Al2SiTe (I-42d) by hybrid DFT (HSE06) => calculated minimum direct band gap 1.607 eV
Cs3SbS3 (R3m) by DFT (PBEsol) => ε(0) 9.1
RuPt2Al4 (R-3m), under uniaxial strain of +2% in the [0001] direction, other dimensions fixed by DFT (PBEsol) => lowest zone-centre optic mode frequency (negative when imaginary) 91.27 cm⁻¹
Pd3WS3Se2 (Cm) by hybrid DFT (HSE06) => calculated energy gap 0.00 eV
Zr5Cd (Cmmm) by DFT (PBEsol) (remark: without LO-TO splitting) => maximum zone-center phonon frequency (no LO-TO splitting) 190 cm⁻¹
Zr6CuSn (Pm-3) by DFT (PBEsol) => electron-phonon resistivity at 300 K 40.3 μΩ cm
Mg2NiAu (Fm-3m) by PET-OMat-S (machine-learned potential) => compression modulus 86 GPa
SrZrO3 (Pnma), +2% (001) biaxial strain by GAM => average ε_∞ 4.536, mean long-wavelength refractive index 2.130
HfCo5 (Cmmm) by HSEsol (remark: doubtful: the run may have ended in a false, metastable or unconverged electronic or spin state) => DOS within ~0.2 eV of E_F 0.360 states/eV per atom, spin polarisation near the Fermi level -57.47 %, largest local magnetic moment (spin contribution) 1.869 μB
AcLaTl2SeS3 (Pm) by LAK (remark: doubtful: it includes the strain energy of another functional's geometry) => alloy formation enthalpy from the P2/m parent compounds AcLaTl2Se4 and AcLaTl2S4 -0.329 meV atom⁻¹
LiScS2 (P-3m1) by r2SCAN0 => calculated minimum direct band gap 4.491 eV
K2Na2SnO4 (C2/m), same cell size and shape as K2Na2PbO4 by DFT (r2SCAN) => lowest zone-centre optic mode frequency (negative when imaginary) 80.89 cm⁻¹
HOF (P212121), under an applied pressure of 1 GPa by r2SCAN+D3(BJ) (remark: without LO-TO splitting) => maximum zone-center phonon frequency (no LO-TO splitting) 3408 cm⁻¹
Ga (R-3m) by DFT (PBEsol) => lowest zone-centre optic mode frequency (negative when imaginary) 27.87 cm⁻¹
GaS (R-3m) by r2SCAN+D3(BJ) => average volume per atom 21.5 Å³/atom; vs observed: GaS (P63/mmc): volume 21.57 Å³/atom (diffraction)
half-Heusler YNiBi (F-43m) by DFT-LDA => calculated minimum direct band gap 1.054 eV